First-principles data

rev-vdW-DF2 run on PdRe2O8 [C2221] finished: volume per atom = 15.8 Å³ per atom
r2SCAN+rVV10 run on hexagonal Cu3P finished: volume per atom = 12.1 Å³ per atom [observed: volume = 12.61 Å³/atom (diffraction)]
DFT (r2SCAN) run on Tc2Ge [I4/mmm] finished: volume per atom = 13.9 Å³ per atom
r2SCANh run on CuTa3O8 [P2_1/c] finished: volume per atom = 11.6 Å³ per atom